Calculated properties

Task: estimate the PBE+D3(BJ) result for 1T-TaSe2 (P-3m1, no. 164) (under biaxial strain of -2.25% in the (0001) plane, other dimensions fixed) (remark: without LO-TO splitting).
Answer: highest-frequency Γ mode without LO–TO splitting 278 cm^-1

Experiment gives SiC (F-43m) a highest zone-centre phonon of 797.5 cm⁻¹ (3C (zinc blende), 292 K, FTIR reflectance).
Q: What does RPBE give for beta-SiC (remark: without LO-TO splitting)?
A: The highest-frequency Γ mode without LO–TO splitting is 768 cm^-1.

Q: What does Stillinger-Weber (force field) give for an ultrathin sheet of WMoS4 (uniaxial strain of +0.8% parallel to the shortest primitive vector) (remark: without LO-TO splitting)?
A: The highest-frequency Γ mode without LO–TO splitting is 499 cm^-1.

Task: estimate the DFT-PBE result for NiBi2 (P31m, no. 157) (remark: without LO-TO splitting).
Answer: highest-frequency Γ mode without LO–TO splitting 204 cm^-1

Q: What does DFT-PBEsol give for HfNbC2 (P4/mmm) (+4.5% biaxial strain in the (001) plane, other dimensions held) (remark: without LO-TO splitting)?
A: The highest-frequency Γ mode without LO–TO splitting is 620 cm^-1.

Task: estimate the DFT-PBEsol result for ScGaSb2 (P3m1) (remark: without LO-TO splitting).
Answer: highest-frequency Γ mode without LO–TO splitting 251 cm^-1

Q: What does DFT-PBE give for Ga2PAs (P3m1, no. 156) (remark: without LO-TO splitting)?
A: The highest-frequency Γ mode without LO–TO splitting is 336 cm^-1.

Q: What does DFT-PBEsol give for PtIn2 (Fm-3m) (remark: without LO-TO splitting)?
A: The highest-frequency Γ mode without LO–TO splitting is 139 cm^-1.

In experiments on AgF (Fm-3m), the zone-centre TO phonon is 5.1 THz (NaCl structure).
Q: What does DFT-PBEsol give for rock-salt AgF (Fm-3m) (remark: without LO-TO splitting)?
A: The highest-frequency Γ mode without LO–TO splitting is 194 cm^-1.

Q: What does PET-OMat-S (machine-learned potential) give for spinel ZnCr2S4 (Fd-3m, no. 227) (ε_[001] = -1.5%, uniaxial) (remark: without LO-TO splitting)?
A: The highest-frequency Γ mode without LO–TO splitting is 371 cm^-1.

Q: What does SevenNet-l3i5 (machine-learned potential) give for Ca2BiTaO6 (P21/c) (remark: without LO-TO splitting)?
A: The highest-frequency Γ mode without LO–TO splitting is 746 cm^-1.

Q: What does SevenNet-l3i5 (machine-learned potential) give for Fe2Co7Ni (P3m1, no. 156) (remark: without LO-TO splitting)?
A: The highest-frequency Γ mode without LO–TO splitting is 413 cm^-1.

Q: What does SevenNet-0 (machine-learned potential) give for KAlTe2 (P3m1, no. 156) (remark: without LO-TO splitting)?
A: The highest-frequency Γ mode without LO–TO splitting is 335 cm^-1.

Q: What does DFT-r2SCAN give for a sheet of Sc2Se2Te (+2.4% biaxial strain in its plane) (remark: without LO-TO splitting)?
A: The highest-frequency Γ mode without LO–TO splitting is 258 cm^-1.

Task: estimate the AM05 result for Li2BiCl5 (I4/m, no. 87) (remark: without LO-TO splitting).
Answer: highest-frequency Γ mode without LO–TO splitting 500 cm^-1

Task: estimate the DFT-PBEsol result for MgZnO2 (R-3m, no. 166) (ε_[1-100] = -2.4%, uniaxial) (remark: without LO-TO splitting).
Answer: highest-frequency Γ mode without LO–TO splitting 544 cm^-1